FeSi-type OsSi (P2$_1$3, No. 198) / PET-OMAD-S (machine-learned potential) / shear modulus (VRH average): 64.51 GPa / isotropic Young's modulus in the Voigt–Reuss–Hill (VRH) scheme: 174.6 GPa / elastic stiffness constant C$_{11}$: 223.5 GPa / elastic stiffness constant C$_{12}$: 186.4 GPa / elastic stiffness constant C$_{44}$: 138.3 GPa / ν$_H$: 0.354
In$_2$GaSb$_3$ (I$\bar{4}$m2, No. 119) / DFT (PBEsol) / shear modulus (VRH average): 22.58 GPa / isotropic Young's modulus in the Voigt–Reuss–Hill (VRH) scheme: 58.06 GPa / elastic stiffness constant C$_{11}$: 78.45 GPa / elastic stiffness constant C$_{12}$: 21.83 GPa / elastic stiffness constant C$_{13}$: 34.87 GPa / elastic stiffness constant C$_{33}$: 66.17 GPa
half-Heusler ZrNiGe (F-43m) / PET-OMat-S (machine-learned potential) / shear modulus (VRH average): 76.94 GPa / isotropic Young's modulus in the Voigt–Reuss–Hill (VRH) scheme: 195.0 GPa / elastic stiffness constant C$_{11}$: 250.4 GPa / elastic stiffness constant C$_{12}$: 83.94 GPa / elastic stiffness constant C$_{44}$: 73.02 GPa / ν$_H$: 0.267
SrCaPd$_4$P$_4$ (Cmmm, No. 65) / PET-OMAD-S (machine-learned potential) / shear modulus (VRH average): 52.63 GPa / isotropic Young's modulus in the Voigt–Reuss–Hill (VRH) scheme: 137.2 GPa / highest zone-center phonon frequency of the computed cell: 418.1 cm^-1 / SrPd$_2$P$_2$–CaPd$_2$P$_2$ mixing energy (I4/mmm endmembers as reference): 2.915 meV atom⁻¹ / ν$_H$: 0.303 / longitudinal wave speed c$_L$ in a polycrystal: 5.262 km s⁻¹
BAl$_2$As$_3$ (P3m1, No. 156) / DFT (PBEsol) / shear modulus (VRH average): 46.91 GPa / isotropic Young's modulus in the Voigt–Reuss–Hill (VRH) scheme: 118.2 GPa / elastic stiffness constant C$_{11}$: 142.1 GPa / elastic stiffness constant C$_{12}$: 45.75 GPa / elastic stiffness constant C$_{13}$: 44.39 GPa
KBrF4 (I4/mcm) / DFT (PBEsol) / shear modulus (VRH average): 8.80 GPa / isotropic Young's modulus in the Voigt–Reuss–Hill (VRH) scheme: 23.31 GPa / elastic stiffness constant C$_{11}$: 27.90 GPa / elastic stiffness constant C$_{12}$: 18.38 GPa / elastic stiffness constant C$_{13}$: 17.69 GPa
IrRh$_3$ (Pm$\bar{3}$m, No. 221) / PET-OMAD-S (machine-learned potential) / shear modulus (VRH average): 196.1 GPa / isotropic Young's modulus in the Voigt–Reuss–Hill (VRH) scheme: 482.3 GPa / highest zone-center phonon frequency of the computed cell: 222.8 cm^-1 / alloy formation energy referenced to the Fm$\bar{3}$m phases of iridium and rhodium: -7.959 meV atom⁻¹ / ν$_H$: 0.230 / longitudinal wave speed c$_L$ in a polycrystal: 6.051 km s⁻¹
IrCu (Pmmn, No. 59) / PET-OMAD-S (machine-learned potential) / shear modulus (VRH average): 100.0 GPa / isotropic Young's modulus in the Voigt–Reuss–Hill (VRH) scheme: 263.2 GPa / ν$_H$: 0.316 / longitudinal wave speed c$_L$ in a polycrystal: 4.761 km s⁻¹ / polycrystalline transverse sound velocity: 2.471 km s⁻¹ / θ$_D$ from elastic constants: 350.5 K
Mg$_3$Bi$_2$ (P$\bar{3}$m1, No. 164), in the Mg$_3$Sb$_2$ lattice / DFT-LDA / shear modulus (VRH average): 19.69 GPa / isotropic Young's modulus in the Voigt–Reuss–Hill (VRH) scheme: 53.05 GPa / elastic stiffness constant C$_{11}$: 83.12 GPa / elastic stiffness constant C$_{12}$: 55.60 GPa / elastic stiffness constant C$_{13}$: 37.67 GPa / elastic stiffness constant C$_{33}$: 92.52 GPa [lab value: unstrained Mg3Bi2 (P-3m1): shear modulus = 13.4 GPa (resonant ultrasound spectroscopy), Young's modulus = 36 GPa (by resonant ultrasound spectroscopy)]
CaCN$_2$ (R$\bar{3}$m, No. 166) / DFT (PBEsol) / shear modulus (VRH average): 19.82 GPa / isotropic Young's modulus in the Voigt–Reuss–Hill (VRH) scheme: 54.64 GPa / elastic stiffness constant C$_{11}$: 102.8 GPa / elastic stiffness constant C$_{12}$: 38.21 GPa / elastic stiffness constant C$_{13}$: 56.50 GPa
BeWO$_4$ (F$\bar{4}$3m, No. 216) / PET-OMat-S+D3(BJ) (machine-learned potential) / shear modulus (VRH average): 28.80 GPa / isotropic Young's modulus in the Voigt–Reuss–Hill (VRH) scheme: 77.52 GPa / ν$_H$: 0.346 / longitudinal wave speed c$_L$ in a polycrystal: 5.940 km s⁻¹ / polycrystalline transverse sound velocity: 2.883 km s⁻¹ / θ$_D$ from elastic constants: 352.3 K
TiCuAl (F-43m) / DFT (PBEsol) / shear modulus (VRH average): 63.59 GPa / isotropic Young's modulus in the Voigt–Reuss–Hill (VRH) scheme: 162.1 GPa / elastic stiffness constant C$_{11}$: 201.1 GPa / elastic stiffness constant C$_{12}$: 79.32 GPa / elastic stiffness constant C$_{44}$: 65.46 GPa / ν$_H$: 0.275